Simulation summary

Pb2 Se1 Te1 (R-3m, no. 166), at 2 GPa by AM05 => theoretical smallest direct gap 0.527 eV [experiment: PbSe0.5Te0.5 (alloy, Fm-3m) at ambient pressure: band gap 0.3 eV (300 K, optical gap)]